First-principles data

| formula | symmetry | system | method | remark | result | measured |
|---|---|---|---|---|---|---|
| cubic BaSi2 (barium silicide) | #212 | -1.2% isotropic strain within the (001) plane | r²SCAN | without LO-TO splitting | top optical phonon 363 cm⁻¹ | BaSi2 (orthorhombic, Pnma): highest zone-centre phonon 486 cm⁻¹ (film, Raman microscopy) |
| orthorhombic Sb2Ga3BP6 | #25 | - | vdW-DF2 | - | density of states within about 0.4 eV of the Fermi level 0.171 states/eV per atom | - |
| V2AlC MAX phase | P63/mmc | -1.5% biaxial strain in the (10-10) plane | optPBE-vdW | - | volume 11.8 Å³ per atom | - |
| rhombohedral Ba2AgCu | #160 | -2% isotropic strain within the (11-20) plane | MACE-MPA-0 (machine-learned potential) | without LO-TO splitting | top optical phonon 129 cm⁻¹ | - |
| Mo8FeW | P-1 | - | PET-OMat-S (machine-learned potential) | not the ground state | lowest optical phonon at the zone centre (negative if imaginary) 131.4 cm⁻¹ | - |
| hexagonal Ag6InSn | #187 | - | r²SCAN | - | resistivity at 300 K 8.9 μΩ cm | - |
| YScAs2O8 | I-4m2 | - | r²SCAN | - | volume 12.3 Å³ per atom | - |
| triclinic Bi2In2SO5 | #1 | - | r2SCAN+D3(BJ) | - | mean electronic relative permittivity 6.177; long-wavelength refractive index (mean over directions) 2.485 | - |
| orthorhombic Mg4ZnO5 | #71 | at 8 GPa | r²SCAN | - | volume 9.0 Å³ per atom | - |
| Ti2CO | R3m | - | HSE12 | without LO-TO splitting | top optical phonon 731 cm⁻¹ | - |
| tetragonal LaSc2In3 | #123 | - | SG4 | - | density of states within about 0.4 eV of the Fermi level 0.752 states/eV per atom | - |
| hexagonal TaNi5 | #189 | under uniaxial strain of -1.5% in the [0001] direction | MACE-MPA-0 (machine-learned potential) | without LO-TO splitting | top optical phonon 273 cm⁻¹ | - |